DFT results

We ran HSE06 hybrid DFT on monoclinic VHBr4 (C2/c, monoclinic) and found that its maximum absolute local magnetic moment on V (atomic-sphere integration) is 1.84 μ_B. When hexagonal Ba4Nb3O12 (P63mc, hexagonal) is calculated with HSE06 hybrid DFT, the maximum absolute local magnetic moment on O (atomic-sphere integration) is 0.12 μ_B. We ran HSE06 hybrid DFT on tetragonal Ag2CoBr4 (I-42m, tetragonal) and found that its maximum absolute local magnetic moment on Co (atomic-sphere integration) is 2.61 μ_B. We ran HSE06 hybrid DFT on monoclinic Ni(NH3)2C2O4 (C2/c, monoclinic) and found that its maximum absolute local magnetic moment on Ni (atomic-sphere integration) is 1.71 μ_B. We ran HSE06 hybrid DFT on CuClF2 (P-1) and found that its maximum absolute local magnetic moment on Cu (atomic-sphere integration) is 0.81 μ_B. We ran HSE06 hybrid DFT on orthorhombic ScCo2CP (Cmcm, orthorhombic) and found that its maximum absolute local magnetic moment on Co (atomic-sphere integration) is 0.74 μ_B. When monoclinic KLi2MoF6 (C2, monoclinic) is calculated with HSE06 hybrid DFT, the maximum absolute local magnetic moment on Mo (atomic-sphere integration) is 1.75 μ_B. When SrFeF4 (I4/mcm) is calculated with HSE06 hybrid DFT, the maximum absolute local magnetic moment on Fe (atomic-sphere integration) is 3.46 μ_B. When orthorhombic Cu2NiTeO6 (I212121, orthorhombic) is calculated with HSE06 hybrid DFT, the maximum absolute local magnetic moment on Ni (atomic-sphere integration) is 1.70 μ_B and the maximum absolute local magnetic moment on Cu (atomic-sphere integration) is 0.76 μ_B. When CsV2MoO8 (P-1) is calculated with HSE06 hybrid DFT, the maximum absolute local magnetic moment on Mo (atomic-sphere integration) is 0.46 μ_B. When monoclinic NaUO(PO4) (C2/c, monoclinic) is calculated with HSE06 hybrid DFT, the maximum absolute local magnetic moment on U (atomic-sphere integration) is 1.63 μ_B. We ran HSE06 hybrid DFT on monoclinic NaLiMoF6 (C2/c, monoclinic) and found that its maximum absolute local magnetic moment on Mo (atomic-sphere integration) is 1.09 μ_B. We ran HSE06 hybrid DFT on CrSnF4 (I41md) and found that its maximum absolute local magnetic moment on Cr (atomic-sphere integration) is 3.17 μ_B. We ran HSE06 hybrid DFT on orthorhombic FeWO3F2 (Cmcm, orthorhombic) and found that its maximum absolute local magnetic moment on Fe (atomic-sphere integration) is 3.40 μ_B. We ran HSE06 hybrid DFT on monoclinic Ba2CaCr2F14 (P2/c, monoclinic) and found that its maximum absolute local magnetic moment on Cr (atomic-sphere integration) is 1.58 μ_B. We ran HSE06 hybrid DFT on trigonal K3Ag2MnBr9 (P-3m1, trigonal) and found that its maximum absolute local magnetic moment on Mn (atomic-sphere integration) is 4.34 μ_B. When monoclinic Ag2FeNpO6 (C2/m, monoclinic) is calculated with HSE06 hybrid DFT, the maximum absolute local magnetic moment on Fe (atomic-sphere integration) is 4.03 μ_B. When orthorhombic FeRu3O6 (Cmmm, orthorhombic) is calculated with HSE06 hybrid DFT, the maximum absolute local magnetic moment on Fe (atomic-sphere integration) is 3.49 μ_B and the maximum absolute local magnetic moment on Ru (atomic-sphere integration) is 1.19 μ_B. When orthorhombic Ca2Fe2O5 (Fmmm, orthorhombic) is calculated with HSE06 hybrid DFT, the maximum absolute local magnetic moment on Fe (atomic-sphere integration) is 3.93 μ_B and the maximum absolute local magnetic moment on O (atomic-sphere integration) is 0.12 μ_B. Measurements on Ca2Fe2O5 (Pnma) find an ordered moment of 4.5 μB (for Fe, 4.2 K). We ran HSE06 hybrid DFT on orthorhombic LiMnO2 (Pmmn, orthorhombic) and found that its maximum absolute local magnetic moment on Mn (atomic-sphere integration) is 3.27 μ_B. In experiments on LiMnO2 (Pmmn), the ordered moment is 3.69 μB (for Mn, at 11 K, by neutron diffraction, on a powder). We ran HSE06 hybrid DFT on trigonal NaCaCeF6 (P3, trigonal) and found that its maximum absolute local magnetic moment on Ce (atomic-sphere integration) is 0.94 μ_B. When rhombohedral Rb2KCrI6 (R-3, rhombohedral) is calculated with HSE06 hybrid DFT, the maximum absolute local magnetic moment on Cr (atomic-sphere integration) is 3.19 μ_B. When monoclinic SrAgZnF6 (C2/c, monoclinic) is calculated with HSE06 hybrid DFT, the maximum absolute local magnetic moment on Ag (atomic-sphere integration) is 0.64 μ_B. We ran HSE06 hybrid DFT on tetragonal Fe2HfF8 (I-42m, tetragonal) and found that its maximum absolute local magnetic moment on Fe (atomic-sphere integration) is 3.46 μ_B.